Simulation summary

* amorphous TiO2 with 4.1 OH/nm², bis(ethylcyclopentadienyl)ruthenium adsorbed on a full inhibitor layer of 3-hexyne (bound by hexyne + H* → C6H11*; 2.7 per nm²), less one molecule per cell,, 1.46 nm² cell: transition-state theory on optB88-vdW//r2SCAN+rVV10 (remark: not checked against measurements; one patch of a glass that a learned potential made; with estimated vibrations) Arrhenius activation energy of molecular desorption at 250 °C 1.27 eV, log10 of the molecular desorption rate constant in s⁻¹ at 150 °C 3.1, log10 of the molecular desorption rate constant in s⁻¹ at 250 °C 6.0, log10 of the molecular desorption rate constant in s⁻¹ at 350 °C 8.0
* gas-phase reaction NH3 + Si(OH)3(Si(OH)3) → SiH(OH)3 + Si(OH)3(NH2), second reactant: a molecular model of an oxygen vacancy, which is an Si-Si bond; surface modeled: silica: transition-state theory with Eckart tunneling on PBE0-D3(BJ)//ωB97X-D3(BJ) (remark: not checked against measurements; another of the model's groups binds in the highest saddle, which may lie too low; one step's saddle wasn't found in DFT) log10 rate constant (cm3 molecule-1 s-1, 100 °C, high-P limit) -25.7, log10 rate constant (cm3 molecule-1 s-1, 200 °C, high-P limit) -23.3, log10 rate constant (cm3 molecule-1 s-1, 300 °C, high-P limit) -21.7, log10 rate constant (cm3 molecule-1 s-1, 400 °C, high-P limit) -20.6
* monoclinic (P21/c) ZrO2 with Ti on 6.25% of the cation sites, stress-free, one quasi-random Zr30Ti2O64 cell: PBEsol (remark: not checked against measurements) E − E_Pca2_1 -55.8 meV per formula unit
* Ti(CH3)Cl3* → Ti(CH2)Cl3* + H* on N/Ti-terminated TiN(100): RPBE//rev-vdW-DF2 barrier height from the adsorbed reactant to the transition state 1.44 eV, energy of the activated complex relative to the reactant in the gas phase -0.19 eV
* a-InGaZnO4 (cooling rate 3 K/ps), O atom (bonded to 2 In, 1 Ga and 1 Zn; 2.44 Å from the defect) at interstitial H (charge -1; as H on metal; nearest metals Zn at 1.6 Å, Zn at 1.7 Å, Ga at 2.7 Å, In at 2.9 Å and In at 3.3 Å): r2SCAN (remark: such values missed their lab check; a learned potential made the glass; usually not the lowest form at this charge; the sign means little, as η is near 1) C_Q (e²qQ/h) of ¹⁷O 2.64 MHz, asymmetry parameter of the nuclear quadrupole interaction 0.95
* SiH2I2/Cu(111) adsorption system: rev-vdW-DF2 (remark: an adsorbate has partly split; some starts fell apart, so it may be short-lived) ΔE_ZPE upon adsorption -0.02 eV, Bader charge on the adsorbate (net) -0.27 e, ΔΦ upon adsorption (1 adsorbate per 0.9 nm²) -0.36 eV, ω_max of the adsorbate (harmonic) 2125 cm^-1
* orthorhombic LaPd [#63], axes a < c < b: r2SCAN cell length a 3.972 Å, length of lattice vector b 11.115 Å, lattice parameter c 4.643 Å; vs measured: a = 3.947, b = 11.036, c = 4.663 Å (Guinier powder diffraction, on the paper's own axes)
* polar Pca2₁ HfO2 containing La on 6.25% of cation sites together with compensating O-site vacancies on 1.56% of O sites, (111) film at +2% biaxial strain, one quasi-random Hf30La2O63 cell: r2SCAN+rVV10 mean Born effective charge on La atoms 4.26 e, mean Born effective charge on Hf atoms 5.18 e, mean Born effective charge on O atoms -2.60 e
* methylated amorphous SiO2 with 2.8 × 10¹⁴ Si-CH3/cm² and 1.4 × 10¹⁴ OH/cm² (SiOCH model), reaction Si(nBu)(OH)3 → C4H11O3Si* + H* (by O-H scission, opening one of the surface's Si-O bonds; Si(nBu)(OH)3 = butyltrihydroxysilane), 1.45 nm² cell, gas at 10 Pa: transition-state theory on optB88-vdW//r2SCAN+rVV10 (remark: r2SCAN+rVV10 missed its lab check on sticking probabilities; one patch of a glass that a learned potential made; the slab may have a lower form) Arrhenius activation energy of the reaction from the adsorbed state at 250 °C 0.92 eV, lg(k/s⁻¹) for the reaction starting from the adsorbed state, 250 °C 3.6, base-10 logarithm of the reverse rate coefficient in s⁻¹ at 250 °C 1.6, log₁₀ of the forward reaction rate per surface site (s⁻¹) at 250 °C, back reaction ignored 0.2
* oxygen interstitial defect in a-In-Ga-O, In/Ga = 1/5, at a site where it rests at charge 0 as a peroxide ion, with O bonded to Ga at 1.95 Å, Ga at 1.98 Å, and O bonded to Ga at 1.92 Å, In at 2.58 Å: DD-PBE0 (remark: a learned potential made the glass; not checked against measurements, and a related check on crystals missed; one site in one model) (2-/0) thermodynamic transition level below the conduction band edge 2.06 eV, (2-/0) thermodynamic transition level above the valence band edge 2.26 eV
* 4H-SiC, defect pair of a B atom occupying a C lattice site and an interstitial H atom (B_C–H_i), 4H polytype, charge -1, spin 1/2, on the quasi-cubic site of C, about Cs symmetry, nucleus: Si with 3 C at 1.89 to 1.91 Å and 1 B at 1.93 Å, 2.9 Å from the atom with the most spin, mean of 2 alike: PBEsol on HSE06 geometries (remark: this charge is never the stable one) local spin population from Voronoi analysis 0.040 electrons
* t-Hf0.5Zr0.5O2:Be (P42/nmc) with 3.12% Be on the cation sublattice and 1.56% charge-compensating V_O on the O sublattice, clamped to the polar phase's (111) plane at 0% biaxial strain, in its own lowest orientation, one quasi-random Zr16Hf15BeO63 cell: r2SCAN+rVV10 (remark: the tetragonal cell is distorted, and is tetragonal only on average) density 8.047 g/cc, effective polar phonon frequency ω_eff 170 cm^-1
* phosphosilicate glass with one P to eight Si (modelled as Si32P4O74), one Xe atom, at one cell's lowest site, centred 3 Å from the nearest atom of the undisturbed glass, closest contact Xe to O 3.21 Å: PBE0-D3(BJ) on r2SCAN+rVV10 geometries (remark: not checked against measurements; the glass is a bond-switching model) solution energy E_sol (gas-phase reference, negative = bound) -0.19 eV
* SiCl3F adsorbate on a Mo/Si-terminated (110) slab of tetragonal MoSi2: RPBE//rev-vdW-DF2 (remark: the same calculation in rev-vdW-DF2 missed its lab check) binding energy to the surface (negative if bound) -0.39 eV, reaction energy of formation from gaseous HF, SiH4, HCl and H2 -3.60 eV
* amorphous In2O3, O atom (bonded to 4 In; 2.88 Å from the defect) at interstitial H (charge +1; as a hydroxyl; nearest metals In at 2.6 Å, In at 2.6 Å, In at 2.7 Å, In at 3.1 Å and In at 3.3 Å): HSE06 on r2SCAN geometries (remark: such values missed their lab check; a learned potential made the glass) C_Q (e²qQ/h) of ¹⁷O -1.36 MHz
* alpha-GeTe, interstitial K atom (K_i): r2SCAN+rVV10 (remark: the guest may have taken a host atom's site; this charge state isn't settled) potassium Bader net charge at a total defect charge of -1 0.73 e
* interstitial K in amorphous Y2O3, charge +1, mean over cells: r2SCAN (remark: a learned potential made the glass) q_Bader(K) at the starting point of migration 0.77 e, net spin moment at the start of migration 0 μ_B, nearest-neighbor distance of K in the initial state of migration 2.51 Å, lattice strain energy of the amorphous network before the migration jump -0.66 eV
* diamond cubic Si [#227], defect pair of a substitutional Ga dopant and a Si vacancy (Ga_Si–V_Si), charge 0, spin 1/2, about Cs symmetry, nucleus: Si with 3 Si at 2.37 to 2.44 Å, 3.73 Å from the atom with the most spin, mean of 2 alike: DD-PBE0 on HSE06 geometries (remark: the isotropic part lacks core polarization) A_iso(²⁹Si) -59.4 MHz, ²⁹Si anisotropic HFCC A_aniso (A∥ = A_iso + 2A_aniso) -4.18 MHz
* hafnon (HfSiO4), Hf vacancy (V_Hf), net spin 1 μB at charge +1 and 0 μB at charge 0: HISS (remark: this method missed its lab check) (0/+) thermodynamic transition level above the valence band edge 1.61 eV, (0/+) thermodynamic transition level below the conduction band edge 6.60 eV
* a-In–Ga–Zn–O with cation ratio In:Ga:Zn = 1:3:2, O atom (neighbours Ga at 1.90 Å (which has 5 O), Ga at 1.94 Å (4 O), Zn at 2.18 Å (4 O), In at 2.25 Å (5 O); 1.91 Å from the defect) at an O vacancy (charge +2; the missing O was bonded to 3 Ga; nearest metals Ga at 1.9 Å, Ga at 1.9 Å, Ga at 2.4 Å, Zn at 2.7 Å and Zn at 3.1 Å): r2SCAN with a full core hole (remark: such values missed their lab check; a learned potential made the glass) O K-edge NEXAFS onset shift referenced to the same atom without the defect 0.81 eV, O K-edge XANES centroid shift (same atom, with defect minus without) -0.02 eV
* amorphous Ga2O3, O atom (bonded to 3 Ga; 3.64 Å from the defect) at interstitial H (charge -1; as a hydroxyl; nearest metals Ga at 2.4 Å, Ga at 2.7 Å, Ga at 2.8 Å, Ga at 2.9 Å and Ga at 3.1 Å): LAK on r2SCAN geometries (remark: such values missed their lab check; a learned potential made the glass; metals trap two of the electrons, and in HSE06 such forms are almost never as stable as charge +1) C_Q (e²qQ/h) of ¹⁷O 5.85 MHz
* the gas-phase dissociative ionization e⁻ + RuOCl2 → RuCl2⁺ + O + 2 e⁻: r2SCAN-D4//ωB97X-D3(BJ) (remark: not checked against measurements; a ground state's spin is unsure) thermochemical threshold E_th(0 K) 14.03 eV
* borophosphosilicate glass with a 3:2:14 molar ratio of boron to phosphorus to silicon (model composition Si28B6P4O75), one HF molecule: transition-state theory on rev-vdW-DF2 on r2SCAN+rVV10 geometries (remark: not checked against measurements; the glass is a bond-switching model; for the intact gas, which may also react with the glass; uncertain by an order of magnitude or more; a real film may be far more permeable) dilute-gas permeability at 200 °C (log10 of the value in mol/(m s Pa), median of 5 cells) -15.3, dilute-gas permeability at 400 °C (log10 of the value in mol/(m s Pa), median of 5 cells) -15.2, dilute-gas permeability at 900 °C (log10 of the value in mol/(m s Pa), median of 5 cells) -15.0
* a free-standing (0001) film of 10 cation layers cut from wurtzite (P63mc) GaN, 2×2 cell, with 3 × (F⁻ added on the positive face and H⁺ added on the negative face) per 35 Å² cell: r2SCAN+rVV10 (remark: not checked against measurements; sensitive to the arrangement of H; the k-mesh can miss a band edge) electron affinity χ of the positively poled surface, referenced to the bulk conduction band minimum 5.54 eV, depth of the bulk conduction band minimum below the vacuum level of the negative polar face 1.80 eV
* D022 Al3Nb [#139], r2SCAN structure: PBEsol average carrier speed at the Fermi level 4.11 ×10⁵ m/s
* amorphous Si3N4 surface with 4.3 NH2 nm⁻² and 4.3 NH nm⁻², reaction RuO4 → RuO4* (in which the surface's Si-N bond parts) at a full inhibitor layer of 2,2,6,6-tetramethyl-3,5-heptanedione (enol) (bound by Hthd + NH2* → C11H19O2* + NH3; 1.7 per nm²), less one molecule per cell,, 1.16 nm² cell, gas at 10 Pa: transition-state theory on r2SCAN+rVV10 (remark: not checked against measurements; from a constrained structure, not a true saddle; its edge-sharing tetrahedra may be unusually reactive; one patch of a glass that a learned potential made; the final products' energy is unknown; the reference layer relaxed to a lower form; the slab has a lower form; with estimated vibrations) log10 of the net rate per site in s⁻¹ at 150 °C, ignoring competing reactions -41.5, log10 of the net rate per site in s⁻¹ at 250 °C, ignoring competing reactions -33.4, log10 of the net rate per site in s⁻¹ at 350 °C, ignoring competing reactions -27.9
* cubic diamond (C), substitutional Na dopant (Na_C), in its lowest form at each charge: r2SCAN (remark: the spin is unsure) (0/+) thermodynamic transition level above the valence band edge 1.02 eV, pressure coefficient of ε(+1/0) − E_V -1 meV/GPa, ∂(E_CBM − ε(+1/0))/∂P 6 meV/GPa
* hcp Ru (0001) facet carrying one Si adatom per cell, 101 Å² surface cell: LAK + Boltzmann transport (remark: the same calculation in r2SCAN missed its lab check) 1 − p, with p the Fuchs specularity parameter (0 for specular reflection) 0.368, slope of film resistivity versus inverse thickness per surface, thick-film limit 2.64 μΩ cm nm, σ_diff per defect 33.7 Å², rise in ρd above the clean-surface value, normalised to one defect per nm² 2.42 μΩ cm nm
* gas-phase dissociation PhOMe⁻ (in loosely held pieces) → Ph + OCH3⁻, parent molecule: anisole: ωB97M-V//ωB97X-D3(BJ) (remark: not checked against measurements; the ion is at best metastable) E_diss at 0 K 2.41 eV
* the gas-phase ion-pair formation e⁻ + GeH2(C2H4) → GeH(C2H4)⁺ + H⁻ + e⁻: CCSD(T)//ωB97X-D3(BJ) (remark: not checked against measurements) thermochemical threshold E_th(0 K) 9.12 eV
* bare W(110) surface, reaction C4H9* → C4H8 + H* at a full inhibitor layer of butanethiol (bound by BuSH → C4H9* + S* + ½ H2; 2.7 per nm²), 1.48 nm² cell: optB88-vdW//r2SCAN+rVV10 (remark: r2SCAN+rVV10 missed its lab check on layers' densities and losses) E_a 0.31 eV, reaction energy with products adsorbed 0.02 eV, E_rxn, separated final state 1.07 eV, energy required to desorb the gaseous product 1.05 eV
* tetragonal Hf2GaSb3 [#115], r2SCAN structure: r2SCAN + SOC ρ₀λ product along a (constant mean free path approximation) 15.6 ×10⁻¹⁶ Ω m², resistivity–mean free path product for transport along c, constant-λ approximation 67.3 ×10⁻¹⁶ Ω m², product of bulk resistivity and electron mean free path ρ_0λ (constant λ, conductivity averaged over directions) 21.0 ×10⁻¹⁶ Ω m²